At the DFT-PBEsol level, Cu1 O1 (R3m) (under biaxial strain of +2.4% in the (0001) plane) shows a mean atomic volume of 11 Å3/atom. Experiment gives unstrained Cu1 O1 (C2/c) a volume of 10.13 Å³/atom (diffraction).
According to DFT-r2SCAN, Bi2 O3 (P-421c) (uniaxial ε_[110] = +1%, ε⊥ = 0) has an E(ε) − E(0) of 0.204 meV atom⁻¹ and a longitudinal stress in uniaxial tension (+) or compression (−) of 0.708 GPa.
According to DFT-r2SCAN, Cu3 Mn2 Zr1 (P4/mmm) has a net spin moment of 0.1 μB/atom.
According to DFT-PBEsol, MnTiVO4 (Cm) (+1.6% biaxial strain in the (010) plane, other dimensions held) (remark: doubtful: the average over energy may be far from the value at the Fermi level itself, and can even change the other way) has a N(E) within ~0.2 eV of EF of 0.354 states/eV per atom.
At the rev-vdW-DF2 level, S6 Sn2 W1 (C2/m) shows a N(E) within ~0.2 eV of EF of 0.528 states/eV per atom.
According to PET-OMat-S (machine-learned potential), Au1 Rh7 (Fm-3m) has a heat of formation of 0.1 eV per atom.
According to DFT-HSE06, M-type LuTaO4 (C2/c) (under biaxial strain of -0.5% in the (001) plane) has a calculated direct band gap of 5.785 eV, a hole effective mass (harmonic mean over directions) of 1.712 m0, an E(ε) − E(0) of 0.554 meV atom⁻¹ and a mean in-plane stress σ∥ (positive = tensile) of -1.407 GPa.
At the DFT-r2SCAN level, Hf2 Ir5 Mn1 (Amm2) shows a mean atomic volume of 15 Å3/atom.
According to SevenNet-0 (machine-learned potential), Mn2CrSnS6 (R3) (remark: without LO-TO splitting) has a highest phonon wavenumber at q = 0 (without LO–TO splitting) of 291 1/cm.
According to DFT-r2SCAN, Mg2 Nb1 O3 (P-3m1) (lattice parameters set to Mg2VO3 values) has a N(E) within ~0.2 eV of EF of 0.152 states/eV per atom.
At the DFT (LDA) level, C28H22O2S4 (P21/c) (at 1 GPa) (remark: doubtful: the cell isn't fully relaxed) shows a mean atomic volume of 9 Å3/atom. Experimentally, C28H22O2S4 (P21/c) at ambient pressure has a volume of 10.96 Å³/atom (173 K, diffraction).
At the DFT-HSE06 level, Br1 I1 O8 Rb2 (I-4m2) (lattice parameters set to Cs2O8IBr values) shows a calculated energy band gap of 4.7 eV.